First-principles data

With DFT-PBE, we obtain for trigonal Au-Cu-Sn compound AuCuSn2 [P-3m1, no. 164] a volume of 21.5 A^3/atom.
With EAM (force field), we obtain for tetragonal Mg-Au-Pd compound Mg6AuPd [P4/mmm, no. 123] a volume of 20.4 A^3/atom.
Calculations on hexagonal strontium oxide (SrO) [P6_3/mmc, no. 194] (initial structure: wurtzite) with DFT-PBEsol yield a volume of 19.9 A^3/atom. In experiments on SrO (Fm-3m), the volume is 17.01 Å³/atom (diffraction).
Calculations on MgZnSi2O6 [Cm] (+1.5% biaxial strain in the (100) plane) with DFT (LDA) yield a volume of 9.9 A^3/atom.
Calculations on tetragonal TaO2F [P4_2/mmc, no. 131] with PET-OMat-S (machine-learned potential) yield a volume of 15.4 A^3/atom.
With DFT-PBEsol, we obtain for tetragonal indium gallium aluminum nitride (InGa5Al2N8) [I-4m2, no. 119] (+0.5% equibiaxial strain in (001)) a volume of 11.7 A^3/atom.
Calculations on YInAlN3 [I4mm] (at 10 GPa) with DFT-PBEsol yield a volume of 11.5 A^3/atom.
With MACE-MPA-0 (machine-learned potential), we obtain for monoclinic Ga2NbSbO8 [Cm, no. 8] a volume of 12.9 A^3/atom.
Calculations on orthorhombic titanium tantalum niobium oxide (TiTa2NbO8) [Cmmm, no. 65] with PET-OMat-S (machine-learned potential) yield a volume of 11.8 A^3/atom.
With DFT (LDA), we obtain for orthorhombic lanthanum bismuth aluminum oxide (LaBiAl2O6) [Imm2, no. 44] a volume of 10.5 A^3/atom.
Calculations on orthorhombic Mo-Cr-Sn compound MoCr2Sn6 [C222, no. 21] with DFT-PBE (remark: not the ground state) yield a volume of 20.7 A^3/atom.
With DFT (r2SCAN), we obtain for rutile NbO2 a volume of 11.8 A^3/atom. In experiments on NbO2 (I41/a), the volume is 11.69 Å³/atom (diffraction).
Calculations on rhombohedral hafnium iron indium arsenide (Hf2Fe4InAs) [R-3m, no. 166] with SCAN yield a volume of 13.6 A^3/atom.
With DFT-PBEsol, we obtain for cubic sodium silver lithium sulfide (NaAg3Li4S4) [P-43m, no. 215] a volume of 17.8 A^3/atom.
Calculations on tetragonal strontium hafnium titanium oxide (Sr2HfTiO6) [P4/mmm, no. 123] (pressurized to 12 GPa) with DFT-PBEsol yield a volume of 12.1 A^3/atom.
Calculations on monoclinic Ge2SiC [Cm, no. 8] with DFT-PBEsol yield a volume of 15.9 A^3/atom.
Calculations on LuLaIr6B4 [P6/mmm] (-3% uniaxial strain along [0001]) with PET-OMat-S (machine-learned potential) yield a volume of 13.6 A^3/atom.
Calculations on NaAu2Ag2P4 [P-3m1] with DFT-PBEsol yield a volume of 20.6 A^3/atom.
With GFN1-xTB (tight binding), we obtain for monoclinic lead cadmium telluride (Pb5CdTe6) [C2/m, no. 12] a volume of 30.1 A^3/atom.
With PET-OMAD-S (machine-learned potential), we obtain for trigonal titanium tungsten nitride (TiWN) [P3m1, no. 156] (uniaxially strained by -1.5% along [0001]) a volume of 11.8 A^3/atom.
With EAM (force field), we obtain for hexagonal Mg2Ni [P6222] (-1.2% biaxial strain in the (10-10) plane) a volume of 19.0 A^3/atom. Experiment gives unstrained Mg2Ni (P6222) a volume of 17.25 Å³/atom (diffraction).
Calculations on wurtzite InAs [P63mc] (+1% biaxial strain in the (11-20) plane) with PET-OMat-S (machine-learned potential) yield a volume of 30.1 A^3/atom. Experiment gives unstrained InAs (F-43m) a volume of 27.79 Å³/atom (diffraction).
Calculations on orthorhombic hafnium zirconium titanium silicide (HfZrTi2Si8) [Amm2, no. 38] (+2% equibiaxial strain in (001)) with DFT-PBEsol yield a volume of 15.4 A^3/atom.
Calculations on trigonal CdSnSeTe [P3m1, no. 156] with DFT-PBEsol yield a volume of 32.5 A^3/atom.
Calculations on trigonal Mo2S3Se [P3m1, no. 156] (pressurized to 1.5 GPa) with PBE+D3(BJ) yield a volume of 17.4 A^3/atom.
With optB88-vdW, we obtain for trigonal zirconium telluride (ZrTe2) [P-3m1, no. 164] (+2.25% equibiaxial strain in (0001)) a volume of 32.7 A^3/atom.
Calculations on tetragonal Li-La-Bi compound LiLaBi2 [P4/nmm, no. 129] (uniaxially strained by +1.5% along [110]) with DFT-PBE yield a volume of 28.7 A^3/atom.
With PET-OMAD-S (machine-learned potential), we obtain for orthorhombic Ge3Si3N8 [Imm2, no. 44] (-1% equibiaxial strain in (001)) a volume of 9.0 A^3/atom.
With DFT-PBEsol, we obtain for CsMnCl3 [R3m] a volume of 26.5 A^3/atom. Experimentally, it has a volume of 28.11 Å³/atom (diffraction).
Calculations on rhombohedral gold aluminum chloride (AuAlCl4) [R-3m, no. 166] with PBE+D3 yield a volume of 22.0 A^3/atom.
With PET-OMat-S (machine-learned potential), we obtain for CoNiCu [I4mm] (-0.5% uniaxial strain along [110]) a volume of 11.1 A^3/atom.
Calculations on wurtzite GaAs [P63mc] with PET-OMat-S (machine-learned potential) yield a volume of 23.8 A^3/atom. Experiment gives GaAs (F-43m) a volume of 22.59 Å³/atom (diffraction).